First-principles data

Ca2IrNi3P4 (P-4m2) (at 16 GPa) was studied in BLYP, where its density of states N(E) averaged over approximately E_F ± 0.2 eV equals 0.477 states/eV per atom.

Within r2SCAN, intermetallic Rh2Al2Sn (P-3m1) is found to have a calculated bandgap energy of 0.00 eV.

Within rev-vdW-DF2, Ge2HfCl7F (Cm) is found to have a ΔE_f of -1.60 eV per atom.

bct Sn (I4/mmm) was studied in LDA, where its average volume per atom equals 25.5 Å³/atom. Measurements on it find a volume of 29.51 Å³/atom (diffraction).

intermetallic FeNi5 (Pmmm) (+3.38% [001]/[010] shear strain) was studied in LDA, where its density of states N(E) averaged over approximately E_F ± 0.2 eV equals 1.180 states/eV per atom, its spin polarization near the Fermi level equals -69.04 % and its maximum spin magnetic moment on a single atom equals 2.633 μ_B.

Within PET-OMat-S (machine-learned potential), LuAu2 (P6/mmm) (+2.4% uniaxial strain along [0001]) is found to have a lowest optical phonon frequency at Γ (imaginary shown as negative) of 42.46 cm⁻¹.

ordered Cd0.375Hg0.625O (P1) (external pressure of 6 GPa) was studied in evGW0@PBEsol, where its calculated bandgap energy equals 1.38 eV.

Within r2SCAN, ordered Rb0.5Li1.5S (C2/m) (+2.25% biaxial strain in (100), no Poisson relaxation) is found to have a calculated bandgap energy of 3.62 eV.

Within HSE06, Zn3Se2Te (I-4m2) (uniaxially strained by +3% along [100], zero transverse strain) is found to have an average nearest-neighbor distance ⟨d_NN⟩ of 2.530 angstrom, a shortest bond length from Se to its first coordination sphere of 2.501 angstrom and a d_max from Se to its first coordination shell of 2.531 angstrom.

Within PBEsol, MoMn3B4 (Pm) is found to have a density of states N(E) averaged over approximately E_F ± 0.2 eV of 0.606 states/eV per atom, a spin polarization near the Fermi level of 23.59 % and a maximum spin magnetic moment on a single atom of 1.991 μ_B.

Within LDA, ordered Cd0.75Zn0.25Se (R3m) is found to have an average volume per atom of 25.5 Å³/atom.

Cs2N3Cl (P4/mbm) was studied in rSCAN, where its m_e* equals 0.74 m_e.

MoRh2Ga (I4/mmm) was studied in RPA@PBEsol (remark: doubtful: it includes the strain energy of another functional's geometry), where its ΔE_f equals -0.35 eV per atom.

Within LDA, K5AgO2Se (P4/mmm) (+2% uniaxial strain along [001]) is found to have a m_e* of 0.48 m_e.

Within r2SCAN, intermetallic Ni13CoIr2 (P4/mmm) is found to have a density of states N(E) averaged over approximately E_F ± 0.4 eV of 1.168 states/eV per atom, a spin polarization near the Fermi level of -60.44 % and a maximum spin magnetic moment on a single atom of 2.046 μ_B.

KAsH4 (C2) was studied in AFQMC, where its crystal binding energy relative to isolated atoms equals 2.174 eV per atom.

Ba2BiSbO6 (R-3) was studied in HSE06, where its calculated bandgap energy equals 2.92 eV.

HfNbSe2Te2 (P3m1) was studied in SCAN (remark: doubtful: it includes the strain energy of another functional's geometry), where its ΔE_f equals -0.89 eV per atom.

Within PET-OMat-S (machine-learned potential), Y5CuIn4 (P4/mmm) is found to have a bulk modulus K of 58 GPa.

Within r2SCAN, Cs4NaLiB2P4 (Cm) is found to have a calculated bandgap energy of 2.06 eV.

rubidium gold carbide (RbAuC2) (P4/mmm) was studied in SOGGA11 (remark: doubtful: it relaxed to a cell whose proportions differ from the given one's by over 8%), where its average volume per atom equals 33.1 Å³/atom.

Mg3Sn4GeO8 (Pm) (at 1.5 GPa) was studied in r2SCAN0, where its calculated bandgap energy equals 1.82 eV.

magnesium nickel oxide (MgNi2O3) (C2/m) was studied in HSE06 (remark: doubtful: two programs disagree under PBEsol), where its magnetic moment equals 0.67 μ_B/atom.

Within PBEsol, strontium gold aluminum germanide (Sr2Au3AlGe4) (P-4m2) is found to have a calculated bandgap energy of 0.00 eV.